{"compound": "InAu2ZnGa", "space_group": "P3m1, no. 156", "method": "PET-MAD-S 1.6 (machine-learned potential)", "K_0 [GPa]": 74}
{"compound": "ordered Cd0.75Zn0.25S", "space_group": "P-43m, no. 215", "method": "DFT-LDA", "E_f [eV per atom]": -0.73}
{"compound": "KLuSe2", "space_group": "P-3m1", "method": "r²SCAN", "E_f [eV per atom]": -1.96}
{"compound": "Ti3NiRh2", "space_group": "P4/mmm", "method": "PET-OMat-S (machine-learned potential)", "Voigt–Reuss–Hill shear modulus [GPa]": 44.18, "Hill Young's modulus E_H [GPa]": 122.2, "stiffness matrix element C11 [GPa]": 234.9, "stiffness matrix element C12 [GPa]": 132.7, "stiffness matrix element C13 [GPa]": 156.2, "stiffness matrix element C33 [GPa]": 209.2}
{"compound": "WC-type ZrSe", "method": "PBEsol+SOC", "atomic volume [Å3/atom]": 19.5}
{"compound": "β-ZnMoO4", "system": "-3% biaxial strain in the (100) plane", "method": "PET-OMat-S (machine-learned potential)", "atomic volume [Å3/atom]": 11.0, "experiment": "unstrained ZnMoO4 (P-1): volume = 14.27 Å³/atom (diffraction)"}
{"compound": "MgLaRu2Ge2", "space_group": "P4mm, no. 99", "method": "r²SCAN", "ρ_ph(300 K) in the ab plane [μΩ cm]": 58.24, "ρ_ph(300 K) along c [μΩ cm]": 63.29, "λ": 0.376, "electron mean free path (EMFP) at room temperature [nm]": 4.842}
{"compound": "cinnabar (HgS)", "space_group": "P3221, no. 154", "system": "-0.8% biaxial strain in the (11-20) plane", "method": "PBEsol+D3", "lowest optical phonon frequency at Γ (imaginary shown as negative) [cm⁻¹]": 46.71}
{"compound": "Cd4SSeTe2", "space_group": "I-42m", "method": "PET-MAD-S 1.6 (machine-learned potential)", "lowest optical phonon frequency at Γ (imaginary shown as negative) [cm⁻¹]": 40.53, "κ_l,avg (300 K) [W/mK]": 4.155, "κ_L perpendicular to c at room temperature [W/mK]": 4.328, "phonon thermal conductivity along the c-axis at room temperature [W/mK]": 3.809, "mean phonon thermal conductivity κ_ph at room temperature, excluding phonon-isotope scattering [W/mK]": 4.204}
{"compound": "CaLa2GeN", "space_group": "P4/mmm, no. 123", "method": "HSE", "remark": "without LO-TO splitting", "ω_max(Γ) [cm⁻¹]": 342}
{"compound": "Sr2MnSnO6", "space_group": "I4/m, no. 87", "method": "r²SCAN", "lowest optical phonon frequency at Γ (imaginary shown as negative) [cm⁻¹]": 31.48}
{"compound": "Na2LiPb", "space_group": "F-43m, no. 216", "method": "PET-OMAD-S (machine-learned potential)", "Voigt–Reuss–Hill shear modulus [GPa]": 6.88, "Hill Young's modulus E_H [GPa]": 18.31, "stiffness matrix element C11 [GPa]": 20.97, "stiffness matrix element C12 [GPa]": 16.63, "stiffness matrix element C44 [GPa]": 14.13, "VRH Poisson's ratio": 0.331}
{"compound": "Li2HgSiS3Se", "space_group": "Cm", "method": "GW (G₀W₀@PBE)", "computed min. direct gap [eV]": 2.950}
{"compound": "WTi3Si4", "space_group": "Pmm2, no. 25", "method": "HSE", "remark": "doubtful: it includes the strain energy of another functional's geometry", "E_f [eV per atom]": -0.40}
{"compound": "RbBaSrO6I", "space_group": "R3, no. 146", "method": "r²SCAN", "Voigt–Reuss–Hill shear modulus [GPa]": 24.00, "Hill Young's modulus E_H [GPa]": 61.87, "stiffness matrix element C11 [GPa]": 81.98, "stiffness matrix element C12 [GPa]": 19.47, "stiffness matrix element C13 [GPa]": 34.95}
{"compound": "Sc2TiAlC", "space_group": "P4/mmm, no. 123", "method": "GGA-PBEsol", "resistivity–mean free path product in the basal plane [10⁻¹⁶ Ω m²]": 20.38, "ρλ product along [001] [10⁻¹⁶ Ω m²]": 18.05, "VRH Poisson's ratio": 0.183, "aggregate compressional wave velocity V_P [km s⁻¹]": 8.422, "v_t (polycrystal) [km s⁻¹]": 5.245, "Debye temperature from elastic constants [K]": 676.1}
{"compound": "Ca2Ti2SnO8", "space_group": "C2/m, no. 12", "method": "MACE-MPA-0 (machine-learned potential)", "atomic volume [Å3/atom]": 13.3}
{"compound": "Sc2InN3", "space_group": "P21/m", "method": "GGA-PBEsol", "K_0 [GPa]": 201}
{"compound": "Hg5S2SeTe2", "space_group": "R3m, no. 160", "method": "Stillinger-Weber (force field)", "remark": "without LO-TO splitting", "ω_max(Γ) [cm⁻¹]": 331}
{"compound": "VAl5", "space_group": "P6322, no. 182", "method": "r²SCAN", "D_calc [g cm⁻³]": 3.444, "mean nearest-neighbor separation [Å]": 2.720, "a-axis length [Å]": 4.858, "lattice parameter c [Å]": 8.767, "avg. NN distance at the V site (12 neighbors) [Å]": 2.760}
{"compound": "wurtzite SiC", "system": "-1.6% uniaxial strain along [1-100]", "method": "GFN1-xTB (tight binding)", "total energy per atom referenced to zero strain [meV atom⁻¹]": 3.229, "longitudinal stress in uniaxial tension (+) or compression (−) [GPa]": -5.705}
{"compound": "RbAuS", "space_group": "P-6m2, no. 187", "method": "DFT-LDA", "E_f [eV per atom]": -0.70}
{"compound": "Cu2CdPbS2Se2", "space_group": "Fmm2, no. 42", "method": "GGA-PBEsol", "density of states N(E) averaged over approximately E_F ± 0.2 eV [states/eV per atom]": 0.272, "Voigt–Reuss–Hill shear modulus [GPa]": 18.71, "Hill Young's modulus E_H [GPa]": 51.08, "VRH Poisson's ratio": 0.365, "aggregate compressional wave velocity V_P [km s⁻¹]": 3.829, "v_t (polycrystal) [km s⁻¹]": 1.764}
{"compound": "La2RhGa", "space_group": "Amm2, no. 38", "method": "HSE", "density of states N(E) averaged over approximately E_F ± 0.2 eV [states/eV per atom]": 0.561, "⟨v_F⟩ [10⁵ m/s]": 3.898}
{"compound": "Y4Te3", "space_group": "R-3m, no. 166", "method": "HSEsol", "computed band gap [eV]": 0.00}
{"compound": "Zr3MoAu2", "space_group": "P4/mmm, no. 123", "method": "r²SCAN", "ρλ product along [001] [10⁻¹⁶ Ω m²]": 15.63}
{"compound": "ordered Zr0.75Ti0.25N", "space_group": "Pmm2, no. 25", "method": "r²SCAN", "atomic volume [Å3/atom]": 11.5}
{"compound": "SnCl3", "space_group": "C2/m, no. 12", "system": "at 2 GPa", "method": "HSEsol", "remark": "doubtful: the cells may differ in a second way, such as a distortion that only some of them made, so their differences needn't come from the stated change", "computed band gap [eV]": 3.45}
{"compound": "Zr2VTa", "space_group": "R-3m, no. 166", "method": "HSE", "remark": "not the ground state; doubtful", "E_f [eV per atom]": 0.03}
{"compound": "Sc3CuIn3Si2", "space_group": "P-62m, no. 189", "method": "PET-OMAD-S (machine-learned potential)", "remark": "without LO-TO splitting", "ω_max(Γ) [cm⁻¹]": 301}
{"compound": "ScInSb2S6", "space_group": "R3m, no. 160", "method": "HSE", "computed min. direct gap [eV]": 1.233}
{"compound": "BeCd5Te6", "space_group": "R3, no. 146", "method": "GGA-PBEsol", "atomic volume [Å3/atom]": 31.7}